Simulation summary

PET-OMat-S (machine-learned potential) gives BaAg2ZnGe (Imm2) (remark: doubtful: it relaxed to a cell whose proportions differ from the given one's by over 8%) a cell volume per atom of 24.0 Å³ per atom. GGA-PBEsol predicts that Zr4Co4NiPd (Pmmn) (2 + 2 superlattice) has a formation energy of -0.39 eV/atom. HSE12s predicts that PdPtZr3Hf3 (R-3) ((2+2) SL) has a DOS within ~0.4 eV of EF of 0.805 states/eV per atom. PET-OMat-S (machine-learned potential) predicts that GaAlZnLaGe (P4mm) ((1+1) SL) has a formation energy of -0.45 eV/atom. r2SCAN meta-GGA gives MnCo2Sn (P4/mmm) a formation energy of -0.07 eV/atom. In experiments on MnCo2Sn (Fm-3m), the formation enthalpy is -62.41 kJ/mol, or -0.1617 eV/atom (powder, 298 K, high-temperature direct synthesis calorimetry). WC predicts that AgCuPd4Fe2 (P4/mmm) ((1+1) SL) has a net spin moment of 0.88 μB per atom. HSE06 hybrid DFT predicts that Ni2YSiGe (P4/nmm) ((1+1) SL) has a formation energy of -0.83 eV/atom. r2SCAN-L gives Y4O (C2/c) a DOS within ~0.4 eV of EF of 1.305 states/eV per atom. r2SCAN meta-GGA gives Li2RuIrNi2Ga2 (P-4m2) (1 + 1 superlattice) a formation energy of -0.28 eV/atom. GGA-PBEsol predicts that Cu2NiCoNbTi (P3m1) ((1+1) SL) has a DOS within ~0.4 eV of EF of 0.852 states/eV per atom. GGA-PBEsol predicts that CsAlBiH (P3m1) has a cell volume per atom of 29.4 Å³ per atom. HSE06+D3 predicts that a sheet of GeP (two layers, parallel, P over Ge) has an electron affinity of 4.29 eV.